First-principles data

rev-vdW-DF2 gives A15 Mo$_{3}$Al a volume of 15.1 Å³ per atom.
vdW-DF3-opt2 gives Ru2Si3 in Pbcn a formation energy of -0.60 eV per atom.
vdW-DF2 predicts that calcium metavanadate in C2/m has a volume of 15.0 Å³ per atom.
PBE+D3 gives NaSmP$_{2}$S$_{6}$ in P2$_{1}$/c a volume of 21.2 Å³ per atom. In the lab, it shows a volume of 21.80 Å³/atom (diffraction).
r2SCAN0 gives CuSO4·5H2O in P-1 a lattice constant a of 5.942 Å, a lattice constant b of 6.042 Å, a lattice constant c of 10.635 Å, a cell angle α of 77.19 degrees, a cell angle β of 82.38 degrees and a cell angle γ of 72.44 degrees. Experiment gives CuSO4·5H2O (P-1) a = 5.968, b = 6.096, c = 10.637 Å (single crystal, 100 K, single-crystal X-ray diffraction, on the paper's own axes).
vdW-DF2 gives MnP-type NiSi in Pnma a volume of 13.3 Å³ per atom. Experiment gives it a volume of 12.09 Å³/atom (diffraction).
B3LYP predicts that half-Heusler lithium zinc phosphide has a calculated least direct gap of 2.55 eV.
PET-OMATPES (a learned potential that was trained on r2SCAN), at its own relaxed structure and not DFT's predicts that cubic gallium(III) antimonide has a volume of 28.8 Å³ per atom.
rev-vdW-DF2 gives BaAg$_{2}$SnS$_{4}$ in I222 a volume of 25.0 Å³ per atom. Experiment gives it a volume of 24.78 Å³/atom (diffraction).
r2SCAN0 predicts that gray arsenic in R$\bar{3}$m (remark: it relaxed far from the starting structure) has a volume of 28.5 Å³ per atom. As measured, it has a volume of 21.52 Å³/atom (299 K, diffraction).
MACE-MPA-0 (a learned potential that was trained on PBE), at its own relaxed structure and not DFT's predicts that L12-ordered Mn$_{3}$Ir has a volume of 12.3 Å³ per atom.
vdW-DF-cx predicts that B1 potassium iodide has a bulk modulus of 11 GPa. As measured, it has a bulk modulus of 12.2 GPa.
r2SCANh predicts that RbTbSe$_{2}$ in R$\bar{3}$m has a lattice constant a of 4.232 Å and a lattice constant c of 23.834 Å. In experiments on it, a = 4.22, c = 23.631 Å (153 K, diffraction).
HSE predicts that GdAlO3 perovskite in Pnma (on the r2SCAN+rVV10 structure) (remark: on the structure from r²SCAN+rVV10) has an electronic permittivity of 3.93.
r2SCAN0 gives Nd$_{4}$InSbS$_{9}$ in P4$_{3}$2$_{1}$2 a volume of 24.2 Å³ per atom. Experiment gives Nd4InSbS9 (P43212) a volume of 23.53 Å³/atom (293 K, diffraction).
HSE predicts that Ga$_{4}$SnSe$_{7}$ in Pc (lattice parameters and atomic positions from r2SCAN+rVV10) has a calculated band gap of 2.61 eV. Measurements on it find a band gap of 2.55 eV.